Experiment gives SrO (Fm-3m) a static permittivity of 13. We ran r2SCAN meta-GGA on zincblende strontium oxide and found that its low-frequency dielectric constant is 6.8. When BaAl2Se4 [I4/m] is calculated with r2SCAN meta-GGA, the enthalpy of formation is -1.47 eV atom⁻¹. We ran r2SCAN+D3(BJ) on BiSbTe3 [C2/m] and found that its calculated density is 6.877 g/cm^3, its mean nearest-neighbour (NN) spacing is 3.039 Å, its a-axis length is 22.57 Å, its lattice parameter b is 4.316 Å, its cell length c is 7.496 Å and its lattice angle β of the conventional cell is 109.3 deg. When NbNi3 [Pm-3n] is calculated with HSE06 hybrid DFT (remark: doubtful: the cell is unstable against strain in DFT), the GH is 33.83 GPa, the VRH-averaged elastic modulus E is 96.61 GPa, the C11 is 413.8 GPa, the C12 is 127.8 GPa, the C44 is 4.68 GPa and the Poisson's ratio νH in the Hill approximation is 0.428. When Mg2La3In [Cmmm] is calculated with HSE06 hybrid DFT (remark: doubtful: it includes the strain energy of another functional's geometry), the enthalpy of formation is -0.34 eV atom⁻¹. We ran DFT (PBEsol) on SrSc2In3 [P4/mmm] and found that its calculated bandgap is 0.00 eV. We ran HSE06 hybrid DFT on Sc3BiSe4Te2 [Cm] and found that its calculated bandgap is 1.59 eV. When Sn2PbSi [I-42d] is calculated with r2SCAN+SOC, the enthalpy of formation is 0.16 eV atom⁻¹. Measurements on Na3TeF (Pm-3m) find a = 4.703 Å (powder, X-ray diffraction). We ran r2SCAN meta-GGA on Na3TeF [Pm-3m] and found that its a-axis length is 4.668 Å, its calculated density is 3.520 g/cm^3, its mean nearest-neighbour (NN) spacing is 2.527 Å, its shortest Te–neighbor distance in the first coordination shell is 3.300 Å and its distance from tellurium to the furthest atom in its first coordination sphere is 3.300 Å. When Sr2CaAl [P4mm] is calculated with r2SCAN meta-GGA (remark: doubtful), the mean magnitude of the group velocity on the Fermi surface is 3.662 10⁵ m/s. We ran PET-MAD-S 1.6 (machine-learned potential) on HfNb3C2N2 [Pmmm] (remark: without LO-TO splitting) and found that its highest Γ-point phonon frequency is 616 cm^-1. We ran DFT (PBEsol) on Na2HgSiS3Se [Cm] and found that its low-frequency dielectric constant is 11.2. We ran MACE-MPA-0+D3(BJ) (machine-learned potential) on YSeI [Pmmn] (-2% (001) biaxial strain) (remark: without LO-TO splitting) and found that its highest Γ-point phonon frequency is 219 cm^-1. As measured, Al0.5In0.5P (alloy, F-43m) has a smallest direct gap of 2.61 eV (film, 6e+17 carriers per cm³, p-type cladding layer in laser structure, photoreflectance). When InAlP2 [P3m1] is calculated with HSE06 hybrid DFT, the calculated Eg (direct) is 2.464 eV. We ran DFT (PBEsol) on NbW4Mo [P3m1] and found that its volume is 15.9 A^3/atom. We ran DFT (PBEsol) on TiWC [P31m] and found that its frequency of the lowest Γ-point optical mode (negative values denote imaginary frequencies) is 142.3 cm^-1, its phonon-limited basal-plane resistivity at room temperature is 53.72 μΩ cm, its e-ph resistivity at room temperature (I ∥ c) is 83.06 μΩ cm, its EPC constant λ is 0.372 and its electronic MFP λe (T = 300 K) is 4.022 nm. When Cd4Bi [P-3m1] is calculated with r2SCAN+SOC, the volume is 24.7 A^3/atom. We ran DFT (PBEsol) on YScIn2N4 [R-3m] and found that its volume is 12.6 A^3/atom. We ran r2SCAN meta-GGA on VPd3Se4 [P-43m] (keeping the VNi3Se4 lattice) and found that its frequency of the lowest Γ-point optical mode (negative values denote imaginary frequencies) is 30.80 cm^-1. We ran HISS on infinite-layer SrCuO2 [P4/mmm] (+3.6% uniaxial strain along [110], other dimensions held) and found that its density of states N(E) averaged over approximately EF ± 0.2 eV is 0.140 states/eV per atom. We ran PET-OMAD-S (machine-learned potential) on KLiSnS2 [C2/m] and found that its enthalpy of formation is -0.96 eV atom⁻¹. When PdP2O6 [Pmna] is calculated with HSE06 hybrid DFT, the enthalpy of formation is -1.86 eV atom⁻¹. When MgHg2Zn2S5 [Imm2] is calculated with r2SCAN meta-GGA (remark: without LO-TO splitting), the highest Γ-point phonon frequency is 382 cm^-1. We ran DFT-LDA on Cs4MoWO4S4 [C2] (remark: doubtful: it includes the strain energy of another functional's geometry) and found that its mixing enthalpy with respect to C2/c Cs2MoO2S2 and C2/c Cs2WO2S2 is 0.054 meV atom⁻¹. As measured, TiO2 (anatase, I41/amd) has a smallest direct gap of 3.98 eV (experiment quoted from earlier work). When ramsdellite TiO2 [Pnma] is calculated with HISS, the calculated Eg (direct) is 5.026 eV. When AgPt2Si [C2/m] (keeping the RhPt2Si lattice) is calculated with HSE06 hybrid DFT, the calculated bandgap is 0.00 eV. When IrSbAs [P21/c] is calculated with DFT (PBEsol), the Debye temperature from elastic wave velocities is 355.5 K. When Ge3S5Se [Cm] (+3% (001) biaxial strain) is calculated with r2SCAN+rVV10, the a-axis length is 13.72 Å, the lattice parameter b is 3.549 Å, the cell length c is 8.278 Å, the calculated density is 3.985 g/cm^3, the mean nearest-neighbour (NN) spacing is 2.384 Å and the shortest Se–neighbor distance in the first coordination shell is 2.499 Å. When Hf3BN2 [Immm] (-2.25% (001) biaxial strain) is calculated with r2SCAN meta-GGA, the a-axis length is 3.200 Å, the lattice parameter b is 4.502 Å, the cell length c is 9.945 Å, the calculated density is 13.31 g/cm^3, the mean nearest-neighbour (NN) spacing is 2.251 Å and the shortest B–neighbor distance in the first coordination shell is 2.251 Å. Experiment gives unstrained SrHfO3 (Pnma) a static permittivity of 19 (approximate value). When tetragonal SrHfO3 [I4/mcm] (+2% biaxial strain in the (001) plane) is calculated with r2SCAN meta-GGA, the low-frequency dielectric constant is 71.4. We ran HSE06 hybrid DFT on AgCoS2 [C2/m] and found that its maximum zone-centre phonon frequency ω_max of the modelled cell is 439.7 cm^-1. In experiments on HgTe (cF8, F-43m) at ambient pressure, a = 6.45 Å. In experiments on HgTe (zincblende, F-43m) at ambient pressure, the density is 8.12 g/cm³ (300 K). When HgTe [F-43m] (at 4 GPa) is calculated with r2SCAN meta-GGA, the a-axis length is 6.402 Å, the calculated density is 8.307 g/cm^3, the mean nearest-neighbour (NN) spacing is 2.772 Å, the shortest Hg–neighbor distance in the first coordination shell is 2.772 Å, the distance from mercury to the furthest atom in its first coordination sphere is 2.772 Å and the change in cell volume is -7.800 %.